Calculated properties

Crystal & Space group & System & experimental value & Method & Result \\
\hline
ordered Sr$_{0.5}$Ca$_{0.5}$O & R$\bar{3}$m & [0001] axis strained uniaxially by -1.2% & - & PBE & unit cell dimension a 3.554 angstrom; c 17.20 angstrom; ρ 4.230 g/cm^3; mean nearest-neighbour distance 2.480 angstrom; shortest center-to-vertex distance in the Ca coordination polyhedron 2.457 angstrom; maximum first-shell bond length around calcium 2.457 angstrom \\
Pb3Hg2Te5 & C2/m & - & - & r²SCAN & unit cell dimension a 14.81 angstrom; b 4.513 angstrom; c 10.98 angstrom; ρ 8.557 g/cm^3; mean nearest-neighbour distance 3.126 angstrom; lattice angle β of the conventional cell 118.6 ° \\
LiHfTeSe & R3m & at a pressure of 8 GPa & - & PBEsol & unit cell dimension a 3.666 angstrom; c 19.60 angstrom; ρ 8.560 g/cm^3; mean nearest-neighbour distance 2.597 angstrom; average Li-site bond length (6 nearest neighbors) 2.628 angstrom \\
ordered Sn$_{0.2}$Si$_{0.3}$Ge$_{0.5}$ & Imm2 & -1% equibiaxial strain in (001) & - & PBE & unit cell dimension a 4.083 angstrom; b 20.48 angstrom; c 5.864 angstrom; ρ 4.638 g/cm^3; mean nearest-neighbour distance 2.457 angstrom; shortest center-to-vertex distance in the Ge coordination polyhedron 2.403 angstrom \\
VMnP & P4/nmm & - & - & PBE & unit cell dimension a 3.474 angstrom; c 6.071 angstrom; ρ 6.202 g/cm^3; mean nearest-neighbour distance 2.370 angstrom \\
Sn$_2$AlPtLa$_2$ & Imm2 & - & - & PBE & unit cell dimension a 4.446 angstrom; b 4.447 angstrom; c 16.32 angstrom; ρ 7.586 g/cm^3; mean nearest-neighbour distance 2.882 angstrom; shortest center-to-vertex distance in the Sn coordination polyhedron 2.632 angstrom \\
Al$_2$InAs$_3$ & C222 & [010] axis strained uniaxially by +1.6% & - & PBEsol & unit cell dimension a 5.780 angstrom; b 17.70 angstrom; c 5.777 angstrom; ρ 4.424 g/cm^3; mean nearest-neighbour distance 2.495 angstrom; shortest center-to-vertex distance in the Al coordination polyhedron 2.469 angstrom \\
Ga$_2$InYO$_6$ & Cm & [100] axis strained uniaxially by +1.2% & - & PBE & unit cell dimension a 12.54 angstrom; b 3.368 angstrom; c 6.129 angstrom; ρ 5.676 g/cm^3; mean nearest-neighbour distance 1.972 angstrom; shortest center-to-vertex distance in the Ga coordination polyhedron 1.858 angstrom \\
FeZr$_5$As$_3$ & P6$_3$/mcm & - & - & PBE & unit cell dimension a 8.253 angstrom; c 5.614 angstrom \\
diarsenic trisulfide & - & 2D form, in-plane uniaxial ε = -2%, ⊥ shortest lattice translation & - & PBEsol & unit cell dimension a 4.211 angstrom; b 11.16 angstrom; mean nearest-neighbour distance 2.268 angstrom; thickness between the outermost atoms 2.639 angstrom; shortest center-to-vertex distance in the S coordination polyhedron 2.259 angstrom; maximum first-shell bond length around sulfur 2.300 angstrom \\
molybdic oxide & - & 2D form, in-plane uniaxial ε = +1%, ⊥ shortest lattice translation & - & PBE & unit cell dimension a 3.675 angstrom; b 3.969 angstrom; mean nearest-neighbour distance 1.765 angstrom; thickness between the outermost atoms 6.361 angstrom; shortest center-to-vertex distance in the Mo coordination polyhedron 1.680 angstrom; in-plane lateral strain -0.126 % \\
Al$_3$Ga$_3$N$_4$P$_2$ & Cm & -2.4% equibiaxial strain in (001) & - & PBEsol & unit cell dimension a 11.98 angstrom; b 3.283 angstrom; c 8.285 angstrom; ρ 4.318 g/cm^3; mean nearest-neighbour distance 1.979 angstrom; shortest center-to-vertex distance in the Al coordination polyhedron 1.876 angstrom \\
zinc silicon nitride & R3m & -1.2% equibiaxial strain in (0001) & - & PBEsol & unit cell dimension a 3.022 angstrom; c 15.59 angstrom; ρ 4.909 g/cm^3; mean nearest-neighbour distance 1.771 angstrom; shortest center-to-vertex distance in the Zn coordination polyhedron 1.925 angstrom; maximum first-shell bond length around zinc 2.087 angstrom \\
lithium calcium hexafluoroaluminate (LiCAF) & - & +1.5% equibiaxial strain in (0001) & unstrained LiCaAlF6 (P-31c): a = 5.008, c = 9.642 Å (diffraction); unstrained LiCaAlF6 (colquiriite, P-31c): density 2.95 g/cm³ (calculated from X-ray cell) & PBEsol & unit cell dimension a 5.079 angstrom; c 9.492 angstrom; ρ 2.945 g/cm^3; mean nearest-neighbour distance 1.895 angstrom; shortest center-to-vertex distance in the Li coordination polyhedron 2.031 angstrom; maximum first-shell bond length around lithium 2.031 angstrom \\
Mo3C2P & R32 & +2% biaxial strain in the (0001) plane & - & PBE & unit cell dimension a 5.384 angstrom; c 8.746 angstrom; ρ 7.778 g/cm^3; mean nearest-neighbour distance 2.254 angstrom; shortest center-to-vertex distance in the P coordination polyhedron 2.356 angstrom; maximum first-shell bond length around phosphorus 2.356 angstrom \\
HfTiN2 & P4/mmm & at 7.5 GPa & - & PBEsol & unit cell dimension a 3.068 angstrom; c 4.330 angstrom; ρ 10.36 g/cm^3; mean nearest-neighbour distance 2.165 angstrom; shortest center-to-vertex distance in the Ti coordination polyhedron 2.165 angstrom; maximum first-shell bond length around titanium 2.170 angstrom \\
SnGe15 & P3m1 & - & - & r²SCAN & unit cell dimension a 4.038 angstrom; c 26.70 angstrom; ρ 5.320 g/cm^3; mean nearest-neighbour distance 2.473 angstrom \\
GeSi$_2$ & Cm & - & - & PBE & unit cell dimension a 10.92 angstrom; b 3.929 angstrom; c 13.01 angstrom; ρ 3.066 g/cm^3; mean nearest-neighbour distance 2.379 angstrom; lattice angle β of the conventional cell 90.16 ° \\
ordered W$_{0.5}$Mo$_{0.5}$Co$_3$ & P$\bar{6}$m2 & +0.8% equibiaxial strain in (11$\bar{2}$0) & - & PBE & unit cell dimension a 5.126 angstrom; c 4.120 angstrom; ρ 11.29 g/cm^3; mean nearest-neighbour distance 2.493 angstrom; shortest center-to-vertex distance in the Co coordination polyhedron 2.465 angstrom; maximum first-shell bond length around cobalt 2.641 angstrom \\
α-gallia & - & -0.5% equibiaxial strain in (11$\bar{2}$0) & unstrained Ga2O3 (corundum type, R-3c): a = 4.98, c = 13.49 Å; unstrained Ga2O3 (corundum, R-3c): density 6.44 g/cm³ (calculated from unit cell) & PBE & unit cell dimension a 5.052 angstrom; c 13.57 angstrom; ρ 6.197 g/cm^3; mean nearest-neighbour distance 1.948 angstrom; shortest center-to-vertex distance in the Ga coordination polyhedron 1.947 angstrom; maximum first-shell bond length around gallium 2.111 angstrom \\
Pd$_2$BaPAs & P4mm & - & - & PBEsol & unit cell dimension a 4.276 angstrom; c 5.669 angstrom; ρ 7.306 g/cm^3; mean nearest-neighbour distance 2.629 angstrom; shortest center-to-vertex distance in the Ba coordination polyhedron 3.363 angstrom; maximum first-shell bond length around barium 3.625 angstrom \\
AuLi$_2$Sb & F$\bar{4}$3m & - & a = 6.441 Å (ordered Zintl phase) & r²SCAN & unit cell dimension a 6.544 angstrom; ρ 7.883 g/cm^3; mean nearest-neighbour distance 2.834 angstrom \\
silicon & - & - & a = 5.43 Å (face-centred cubic), density 2.33 g/cm³ (diamond type) & PBEsol & unit cell dimension a 5.440 angstrom; ρ 2.317 g/cm^3; mean nearest-neighbour distance 2.356 angstrom \\
SnSSe & Imma & - & - & PBE & unit cell dimension a 7.533 angstrom; b 7.787 angstrom; c 10.75 angstrom; ρ 4.841 g/cm^3; mean nearest-neighbour distance 2.656 angstrom \\